Calculated properties

Calculations on AtCl3 [No. 36] (sheared by +1.8% between the [100] and [001] axes) with HSE06+D3 (remark: doubtful: it relaxed to a cell whose proportions differ from the given one's by over 8%) yield a theoretical band-gap energy of 2.5 eV. With r2SCAN, we obtain for Lu2ScBiO6 (lutetium scandium bismuth oxide) [No. 146] (remark: without LO-TO splitting) a maximum zone-center phonon frequency (no LO-TO splitting) of 610 cm-1. With r2SCAN+D3(BJ), we obtain for CdZn2SeTe2 [P3m1] (remark: doubtful: it includes the strain energy of another functional's geometry) a formation enthalpy of -0.6 eV atom⁻¹. With r2SCAN, we obtain for GeO2 (germanium(IV) oxide) [No. 40] (remark: doubtful: two programs disagree under PBEsol) a cell parameter along the b axis of 8.969 Å. Calculations on the Al-Ag compound AlAg2 [No. 139] with r2SCAN yield a mean atomic volume of 16 Å³/atom. With r2SCAN, we obtain for the Ir-Ag-In compound IrAg2In3 [No. 10] (remark: without LO-TO splitting) a maximum zone-center phonon frequency (no LO-TO splitting) of 180 cm-1. Calculations on K2PbTiTe4 [P2/m] with r2SCAN yield a mass per unit volume of 5.114 g cm⁻³, an average nearest-neighbor distance of 3.055 Å, a cell parameter a of 7.833 Å, a cell parameter along the b axis of 4.333 Å, a lattice constant c of 8.412 Å and a lattice angle β of the conventional cell of 106.3 degrees. With r2SCAN, we obtain for Cu4AlGaS6 (copper aluminum gallium sulfide) [No. 8] a minimum distance from Al to its nearest neighbors of 2.249 Å and a longest Al–neighbour distance in the first coordination sphere of 2.289 Å. Calculations on A15 Mo3Sn [Pm-3n] with SG4 yield a formation enthalpy of 0.0 eV atom⁻¹. Calculations on the Ba-Ag-In compound Ba2Ag3In [No. 8] with SG4 yield a mean atomic volume of 28 Å³/atom. With PET-MAD-S 1.6 (machine-learned potential), we obtain for K4SSe [No. 123] (remark: without LO-TO splitting) a maximum zone-center phonon frequency (no LO-TO splitting) of 168 cm-1. Calculations on Be2Cd2STe3 [No. 115] with r2SCAN yield a me* of 0.16 m_0. Calculations on CdHg3Zn4S8 (cadmium mercury zinc sulfide) [No. 156] with Stillinger-Weber (force field) yield a lowest optical-branch frequency at the BZ center (negative for an imaginary mode) of 24.00 cm-1. Calculations on BaSrPb4Te6 [C2/m] (-1.2% uniaxial strain along [010]) with PBEsol (remark: without LO-TO splitting) yield a maximum zone-center phonon frequency (no LO-TO splitting) of 146 cm-1. Calculations on Mg5PdZn [P4/mmm] with PBEsol yield a mean atomic volume of 20 Å³/atom. With HSE06, we obtain for the Ni-Co-Pd compound Ni2Co3Pd [No. 187] (remark: doubtful: the run may have ended in a false, metastable or unconverged electronic or spin state) a magnetic moment per atom of 1.3 μB per atom. Calculations on In2AlAs3 (indium aluminum arsenide) [No. 8] with optPBE-vdW yield a formation enthalpy of -0.1 eV atom⁻¹. With PBEsol, we obtain for the Cu-Mg-Al compound Cu6MgAl [No. 187] a Voigt–Reuss–Hill shear modulus of 47.96 GPa, a Hill-averaged Young's modulus of 128.4 GPa, a stiffness matrix element C11 of 197.3 GPa, a stiffness matrix element C12 of 117.8 GPa, a stiffness matrix element C13 of 80.16 GPa and a stiffness matrix element C33 of 245.2 GPa. Calculations on A15 Zr3Au [No. 223] with r2SCAN yield a formation enthalpy of -0.4 eV atom⁻¹. With HSE06, we obtain for Cd3HgTe4 [Pmm2] a formation enthalpy of -0.5 eV atom⁻¹. With HSE12, we obtain for post-perovskite magnesium metagermanate [No. 63] (+1% (100) biaxial strain, out-of-plane dimension fixed) a theoretical minimum direct band gap of 5.119 eV. In the lab, unstrained MgGeO3 (Pbca) shows an optical gap of 5.68 eV (polycrystal, 295 K, diffuse reflectance). With HSE06, we obtain for Cs2Na3H5 (cesium sodium hydride) [No. 12] a theoretical minimum direct band gap of 3.911 eV. With r2SCAN, we obtain for defect chalcopyrite cadmium indium telluride [No. 82] (at 1 gigapascals) (remark: without LO-TO splitting) a maximum zone-center phonon frequency (no LO-TO splitting) of 179 cm-1. In experiments on CdIn2Te4 (I-42m) at ambient pressure, the highest zone-centre phonon is 169 cm⁻¹ (infrared reflectivity). Calculations on SnC2N2Se2 [No. 2] with rVV10 yield an incompressibility of 18 GPa. With PBEsol+D3(BJ), we obtain for bct indium metal a density of states N(E) averaged over approximately EF ± 0.2 eV of 0.419 states/eV per atom, a mean Fermi speed of 15.74 10⁵ m/s, an orientationally averaged unscreened plasma frequency of 11.03 eV, a ħω_p,ab of 10.85 eV, a Drude plasma frequency for light polarized along c of 11.38 eV and a direction-averaged ρλ of 6.720 10⁻¹⁶ Ω m². Experimentally, it has a plasma energy of 10.9 eV (unrestricted Drude plus two-Lorentz fit). With LDA, we obtain for Ba2IrO4 (barium iridium oxide) [No. 139] (-1.5% uniaxial deformation along [110]) a mean atomic volume of 15 Å³/atom. With PBEsol, we obtain for NbV3Se10 (niobium vanadium selenide) [No. 1] a density of states N(E) averaged over approximately EF ± 0.4 eV of 0.678 states/eV per atom and a formation energy referenced to the C2/c phases of Nb2Se5 and V2Se5 of 3.645 meV/atom. Calculations on CsNO2 (caesium nitrite) [No. 44] with r2SCAN+D3(BJ) (remark: without LO-TO splitting) yield a maximum zone-center phonon frequency (no LO-TO splitting) of 1348 cm-1. Calculations on InAsO4 (indium orthoarsenate) [No. 20] with r2SCAN+D3(BJ)-ATM yield an average high-frequency dielectric constant of 3.264 and a n∞ (orientational average) of 1.807. Calculations on γ-TiCu [No. 129] (+1.5% equibiaxial strain in (110)) with r2SCAN-L yield a density of states N(E) averaged over approximately EF ± 0.2 eV of 0.626 states/eV per atom, a mean Fermi speed of 3.705 10⁵ m/s, an E(ε) − E(0) of 4.851 meV/atom and an average in-plane stress (tensile positive) of 3.670 GPa. Calculations on Mo3WN2 (molybdenum tungsten nitride) [No. 25] (+2% uniaxial deformation along [001], cell otherwise fixed) with r2SCAN yield an average nearest-neighbor distance of 2.123 Å, a minimum distance from N to its nearest neighbors of 2.111 Å and a longest N–neighbour distance in the first coordination sphere of 2.274 Å. Calculations on BaBi2O4 [C2/m] (+2.4% biaxial strain in the (100) plane) with r2SCAN+D3(BJ)-ATM yield an E(ε) − E(0) of 4.713 meV/atom and an average in-plane stress (tensile positive) of 1.584 GPa.